Computed values

## thoreaulite (O6SnTa2), Ge_{Sn} center, substituted fraction x = 1/4
HISS results
calculated widest gap near the Fermi level: 3.521 eV
calculated gap between filled and empty levels: 3.521 eV

## Al2O6PbTi (C2/c)
B3LYP results
calculated widest gap near the Fermi level: 5.256 eV
calculated gap between filled and empty levels: 5.256 eV

## Y3Sc2In2N7 (Imm2), neutral O interstitial, 28-atom cell
BLYP results
calculated widest gap near the Fermi level: 1.369 eV
calculated gap between filled and empty levels: 1.369 eV

## ordered Mg0.5Cd0.5S0.5Te0.5 (Pmm2), neutral V_{S} center, 32 atoms/cell
HSE results
calculated widest gap near the Fermi level: 2.213 eV
calculated gap between filled and empty levels: 2.213 eV

## S3Y2 (Pnma)
GGA-PBEsol results
calculated widest gap near the Fermi level: 0.431 eV
calculated gap between filled and empty levels: 0.431 eV
expt.: S3Y2 (monoclinic, P21/m): band gap = 2.58 eV

## O2Si (Ibam)
r²SCAN+SOC results
calculated widest gap near the Fermi level: 6.332 eV
calculated gap between filled and empty levels: 6.332 eV
expt.: O2Si (phase not stated): band gap = 9.0 eV (indirect)

## CoSb2-type IrN2, Pt_{Ir} center, substituted fraction x = 1/12
DD-RSH-CAM results
calculated widest gap near the Fermi level: 0.657 eV
calculated gap between filled and empty levels: 0.657 eV
net spin moment of the cell: 1 μB
largest spin moment on one atom: 0.371 μB

## fergusonite O4TaY (C2/c), Mn_{Ta} center, substituted fraction x = 1/4
GGA-PBEsol results
calculated widest gap near the Fermi level: 0.742 eV
calculated gap between filled and empty levels: 0.742 eV
expt.: undoped O4TaY (C2/c): optical gap = 5.0 eV (single crystal, absorption edge from Tauc plots of polarized transmittance)

## FeLiO6Ti2 (R3), Na_{Li} center, substituted fraction x = 1/4
GGA-PBEsol results
remark: not the ground state
calculated widest gap near the Fermi level: 0.784 eV
calculated gap between filled and empty levels: 0.784 eV

## RbTlO (C2/m), neutral Rb vacancy, 36-atom cell
GGA-PBEsol results
calculated widest gap near the Fermi level: 1.215 eV
calculated gap between filled and empty levels: 0.000 eV

## O5SrV2 (Pmmn), Fe_{V} center, substituted fraction x = 1/8
r²SCAN+rVV10 results
remark: doubtful: the moment doesn't fit the electron count, so bands are partly filled on this k-mesh
calculated widest gap near the Fermi level: 0.679 eV
calculated gap between filled and empty levels: 0.000 eV

## Ba4O10Ti3 (Fmm2)
HSE results
calculated widest gap near the Fermi level: 3.840 eV
calculated gap between filled and empty levels: 3.840 eV

## ordered Mg0.125Cd0.75Zn0.125Se (I-4m2)
DFT-LDA results
calculated widest gap near the Fermi level: 0.584 eV
calculated gap between filled and empty levels: 0.584 eV

## CdGeRb2 (Cmcm), Bi_{Ge} center, substituted fraction x = 1/8
HSE results
calculated widest gap near the Fermi level: 0.388 eV
calculated gap between filled and empty levels: 0.000 eV

## Cd5Te6Zn (I222), Se_{Te} center (next to 3 Cd and 1 Zn), substituted fraction x = 1/12
MN12-SX results
calculated widest gap near the Fermi level: 1.091 eV
calculated gap between filled and empty levels: 1.091 eV

## ordered Cd0.2Zn0.8Se0.2Te0.8 (Cm)
HSE results
calculated widest gap near the Fermi level: 1.302 eV
calculated gap between filled and empty levels: 1.302 eV

## InGa2P3 (P3m1), neutral H interstitial, 36-atom cell
HSE results
remark: doubtful: differences from other cells or methods may come from unequal k-meshes, smearings or other settings
calculated widest gap near the Fermi level: 0.817 eV
net spin moment of the cell: 1 μB
largest spin moment on one atom: 0.170 μB

## ordered Cd0.5Hg0.5S0.5Se0.5 (Pm), Zn_{Cd} center (site 1 of 2), substituted fraction x = 1/8
HISS+SOC results
calculated widest gap near the Fermi level: 1.209 eV
calculated gap between filled and empty levels: 1.209 eV

## HIOSr (C2/m), Br_{I} center, 12.5% Br substitution
HSE results
calculated widest gap near the Fermi level: 4.845 eV
calculated gap between filled and empty levels: 4.845 eV

## ordered Mg0.25Cd0.5Zn0.25O (C2/m), In_{Cd} center, substituted fraction x = 1/8
HSE results
calculated widest gap near the Fermi level: 1.761 eV
calculated gap between filled and empty levels: 0.000 eV

## CaO2V (C2/m)
HSE results
calculated widest gap near the Fermi level: 2.954 eV
calculated gap between filled and empty levels: 2.954 eV
largest spin moment on one atom: 2.373 μB

## KS2Sc (R-3m), N_{S} center, 3.12% N substitution
HSE results
calculated widest gap near the Fermi level: 2.770 eV
calculated gap between filled and empty levels: 0.000 eV

## AsIn6P2Sb3 (Pmm2)
HSE results
calculated widest gap near the Fermi level: 0.326 eV
calculated gap between filled and empty levels: 0.326 eV

## NaC2O2 (P21/c), Ca substituting for Na, 1 in 8
vdW-DF-cx results
calculated widest gap near the Fermi level: 2.305 eV
calculated gap between filled and empty levels: 0.000 eV